We ran r2SCAN on Pt3P2 [Pccn] and found that its volume per atom is 16.2 Å³ per atom.
We ran r2SCAN on Ag3NbS4 [P-43m] and found that its magnetization M is 0.00 μB per atom.
When the (10-11) surface plane of Pd2Cu5 [P6/mmm] is calculated with PBE, the surface energy per unit area is 1.30 J/m2.
When Mg-doped (10^18.3 cm⁻³) GaAs alloyed with 40% AlAs and grown at 550 °C with an anion share of 0.42 is calculated with VASP (PBEsol with hybrid band edges), the common logarithm of the number of holes per cubic centimeter is 17.52, the thermal ionisation energy of the acceptor is 0.0353 eV, the log10 of the compensating charge concentration in cm⁻³ is 17.77 and the dopant chemical potential relative to saturation is 0.224 eV.
When ZrTa3C4 [C2/m] is calculated with r2SCAN, the ΔH_f is -0.79 eV atom⁻¹.
We ran r2SCAN on Zr3Nb2Ge3 [P6_3/mcm] and found that its magnetization M is 0.00 μB per atom.
We ran VASP (PBE, initial state) on the H–Si–NH–Si(NH)(O)–OCH3 dimer under −1% strain and found that its N 1s CLS is 0.15 eV and its Si 2p binding energy shift of the right atom is 1.25 eV.
When TiNiSb (F-43m) is measured, the volume is 16.92 Å³/atom (diffraction). We ran r2SCAN on half-Heusler TiNiSb and found that its volume per atom is 17.2 Å³ per atom.
When the (10-11) surface plane of hexagonal antiperovskite LiBa3N is calculated with PBE, the surface energy per unit area is 0.30 J/m2.
When YSiCl5 [C2/m] is calculated with r2SCAN+D4, the ΔH_f is -1.82 eV atom⁻¹.
When a crystal of WSe2 grown under hydrogen at 10^0 bar, anion share 0.6 and a temperature of 1100 °C, with niobium doping of 10^20.7 per cm³ is calculated with VASP (PBEsol with hybrid band edges), the common logarithm of the number of holes per cubic centimeter is 20.66, the base-10 logarithm of the equilibrium solubility in cm⁻³ is 20.93 and the dopant chemical potential relative to saturation is -0.130 eV.
When Al18Ga18N36 with the C–Si pair defect is calculated with VASP (HSE06 on PBE+U geometries), the defect energy level relative to the valence band maximum is 0.6382 eV, the h⁺ capture barrier is 0.00842 eV, the temperature of the DLTS peak maximum is 307 K and the C_n,rad is 2.47 10⁻¹³ cm³/s.
We ran r2SCAN+rVV10 on the (001) surface of BaThPt2 [Pmmn] and found that its work function is 2.24 eV.
We ran our DFT code (PBE-D3) on Zn-ZIF with Cl at the 2-position and N at the 4- and 5-positions of the linker and found that its bulk modulus B is 10.2 GPa, its static dielectric constant ε_s is 2.07 and its theoretical density is 1.08 g/cc.
When the (210) surface plane of ThIr [Pm-3m] is calculated with PBE (remark: perhaps lowered by a distortion), the surface energy per unit area is 0.96 J/m2.
We ran PBE on the (001) surface plane of TaNi2 [I4/mmm] (no spin) and found that its work function is 5.00 eV.